First-principles data

Cd2SnHg3Te6 (space group Cm), P = 6 GPa by SG4 -> electronic density of states near the Fermi level (within about 0.4 eV) 0.338 states/eV per atom
Hg2ZnTe3 (space group Immm) by r2SCAN+rVV10 -> V/N 26.2 Å³/atom
Mg2AsN3 (space group Cmc2_1) by DD-r2SCANH -> computed smallest direct gap 5.050 eV
Sr4SeTe3 (space group Cmmm), on the lattice of Ca4SeTe3 by DFT-HSE06 -> computed smallest direct gap 1.881 eV
RhPdNi2Ge2 (space group P4mm) by DFT (LDA) -> electronic density of states near the Fermi level (within about 0.2 eV) 0.398 states/eV per atom
CdO (space group F-43m) by TPSS (remark: doubtful: it includes the strain energy of another functional's geometry) -> energy relative to wurtzite 14.18 meV per atom
Hf3O5 (space group C2/c) by DFT-HSE06 (remark: doubtful) -> computed band gap Eg 0.25 eV
V2Co (space group I4/mcm), constrained to the Nb2Co lattice by DFT-PBEsol -> electronic density of states near the Fermi level (within about 0.2 eV) 1.538 states/eV per atom
Cu4N (space group Pm-3m), constrained to the Co4N lattice by DFT-r2SCAN (remark: doubtful: two programs disagree under PBEsol) -> C11 433.4 GPa
CaMgAg2Au3 (space group C2) by DFT-PBEsol -> formation energy -0.45 eV per atom
Cd8S6TeSe (space group Pm) by N12-SX -> computed smallest direct gap 1.108 eV
Ga2B2P3Sb (space group R3m), +4.5% (0001) biaxial strain, out-of-plane dimension fixed by DFT-PBEsol -> energy relative to the unstrained structure 48.19 meV per atom, mean biaxial stress (tension positive) 8.989 GPa
AuCu4NiSn2 (space group Amm2) by DFT-PBEsol -> computed band gap Eg 0.00 eV
La3Co2Sn7 (space group Cmmm) by DFT-PBEsol -> lattice constant a 4.565 angstrom, b 27.39 angstrom, lattice parameter c 4.571 angstrom, crystallographic density Dx 7.933 g cm⁻³, mean nearest-neighbour distance 2.752 angstrom; vs expt.: a = 4.59, b = 27.6, c = 4.6 Å (diffraction, on the paper's own axes)
Mg2CdZnS4 (space group Cm), P = 6 GPa by DFT-r2SCAN -> directionally averaged hole effective mass (harmonic mean) 0.549 m₀
MgSiO3 (space group P21/c), +3% biaxial strain in the (100) plane by DFT-r2SCAN -> V/N 10.9 Å³/atom; vs expt.: unstrained MgSiO3 (Pbca): volume 10.39 Å³/atom (diffraction)